DFT results

crystal, space group, case, lab value, functional, remark, result
BaCaPd2O5, P2_1, -, -, DFT (r2SCAN), -, density ρ 6.07 g/cc; formation energy with respect to competing phases 67 meV/atom; E_coh 4.68 eV/atom
La2Ni2Se5, P4_2/m, -, -, r²SCAN+rVV10, -, density ρ 6.06 g/cc; formation energy with respect to competing phases 140 meV/atom; E_coh 4.86 eV/atom
vanadium(III) oxyfluoride, Pmn2_1, -, "VOF (rutile, P42/mnm): density 4.46 g/cm³ (directly observed density)", r²SCAN+U, -, density ρ 4.33 g/cc; formation energy with respect to competing phases 8 meV/atom
VPt2Al3, P4/mmm, -, -, DFT (r2SCAN), -, volume per atom 14.4 Å3/atom
tantalum dinitride, Amm2, -, -, "the learned potential PET-MAD, at its own relaxed structure and not DFT's", -, "equilibrium volume predicted by a machine-learned interatomic potential 12.31 Å3/atom; E_f (MLIP energies, MLIP-relaxed geometries) -0.872 eV/atom; formation energy with respect to competing phases, with relaxations and energies from the same ML interatomic potential 258 meV/atom"
manganese silicon nitride, Pna2_1, -, volume 10.83 Å³/atom (diffraction), DFT (r2SCAN), -, volume per atom 10.7 Å3/atom
MgCrSi, P4/nmm, "double counting: fixed, bands: r2scan, kelvin: 600", -, "r²SCAN+DMFT at 600 K with a fixed double counting, paramagnetic", -, DMFT gap in the paramagnetic phase 0.0 eV; maximum persistent local magnetic moment along one axis in the paramagnetic state (DMFT) 1.17 μ_B; largest instantaneous local magnetic moment along one axis from DMFT 2.28 μ_B
SrCaAgF5, Cmcm, -, -, DFT (r2SCAN), -, net spin moment 0.00 Bohr magnetons per atom
Ti2TaVN6, P-4m2, -, -, DFT (r2SCAN), -, density ρ 6.37 g/cc; formation energy with respect to competing phases 96 meV/atom; E_coh 6.38 eV/atom
Ba2V3MoAs4, P4/nmm, -, -, DFT (r2SCAN), -, largest local moment 1.50 μ_B; Js 0.00 T; Fermi-level spin polarization magnitude 0.00 %; energy advantage of parallel spin alignment over the best alternative arrangement -105 meV per magnetic atom
Re2MnB, Cmcm, -, -, DFT (PBEsol), -, largest local moment 0.90 μ_B; Js 0.00 T; Fermi-level spin polarization magnitude 0.00 %; energy advantage of parallel spin alignment over the best alternative arrangement -7 meV per magnetic atom
Bi2CoTe5, P-3m1, -, -, r²SCAN+rVV10, -, net spin moment 0.00 Bohr magnetons per atom
Mg2NbN3, Cmcm, -, -, hybrid DFT (HSE06), -, calculated band gap 1.18 eV
As2O3, P-421c, (001) surface, -, r²SCAN+rVV10, -, surface energy σ 0.08 J/m²
MnWSiS6, Pc, -, -, r²SCAN+rVV10, -, enthalpy of formation -0.80 eV/atom
Mg3MnO4, R-3m, -, -, DFT (r2SCAN), -, density ρ 4.12 g/cc; formation energy with respect to competing phases 22 meV/atom; E_coh 5.15 eV/atom
MnFeRu2Al2, P4/mmm, -, -, DFT (r2SCAN), -, modulus of elasticity in shear 98 GPa; Young's modulus E 246 GPa
silver orthovanadate, R3m, -, -, DFT (r2SCAN), -, r2SCAN-calculated ε_inf 5.45
ZnNiO2, Fd-3m, -, -, r²SCAN+U, -, bulk elastic modulus 203 GPa
La11CoNiSb10Te, P1, -, -, DFT (r2SCAN), the magnetic order is undecided, largest local moment 1.81 μ_B; Js 0.02 T; Fermi-level spin polarization magnitude 16 %; energy advantage of parallel spin alignment over the best alternative arrangement 0.0 meV per magnetic atom
CaCdSe2, P2/m, -, -, DFT (r2SCAN), -, net spin moment 0.00 Bohr magnetons per atom
CsMnIrH6, P2_13, -, -, "PET-OMat, harmonic, on a structure that the potential relaxed and DFT didn't", -, "MLIP-predicted lowest ω_opt(Γ) (< 0 if imaginary) 35 cm-1; ω_max(Γ) (MLIP, no LO-TO splitting) 1965 cm-1; minimum phonon frequency over cell-doubling q-points with a machine-learned interatomic potential (negative values denote imaginary frequencies) 28 cm-1; imaginary soft-mode frequency from an ML potential (most negative value, 0 if none) 0 cm-1; maximum phonon frequency (machine-learning potential) 1967 cm-1; first moment of the normalised phonon DOS from a machine-learned potential 745 cm-1"
MgTaNb2S6, C222_1, no spin, -, r²SCAN+rVV10, -, enthalpy of formation -1.41 eV/atom
Zr2TiN4, Pnma, -, -, DFT (r2SCAN), -, volume per atom 11.3 Å3/atom
ZnNbF6, P4_2/m, -, -, DFT (r2SCAN), the magnetic order is undecided, largest local moment 0.52 μ_B; Js 0.10 T; energy advantage of parallel spin alignment over the best alternative arrangement 0.0 meV per magnetic atom
ZrNb2O5, P-1, -, -, r²SCAN+rVV10, -, density ρ 5.87 g/cc; formation energy with respect to competing phases 44 meV/atom; E_coh 7.24 eV/atom
MnCo4Ru2B5, P-3m1, -, -, DFT (r2SCAN), -, largest local moment 3.55 μ_B; Js 0.00 T; Fermi-level spin polarization magnitude 0.00 %; energy advantage of parallel spin alignment over the best alternative arrangement -77.8 meV per magnetic atom
YVI5, P2/c, -, -, r²SCAN+U+rVV10, the magnetic order is undecided, net spin moment 0.43 Bohr magnetons per atom
ScFe3Al2, C2/m, -, -, DFT (r2SCAN), -, volume per atom 14.1 Å3/atom
Bi2TeSe6, P-1, -, -, r²SCAN+rVV10, -, volume per atom 29.4 Å3/atom
CaNiMoO6, P312, -, -, r²SCAN+U, -, density ρ 4.46 g/cc; formation energy with respect to competing phases 169 meV/atom
Pm3TlC, Pm-3m, -, -, r²SCAN+rVV10, -, bulk elastic modulus 73 GPa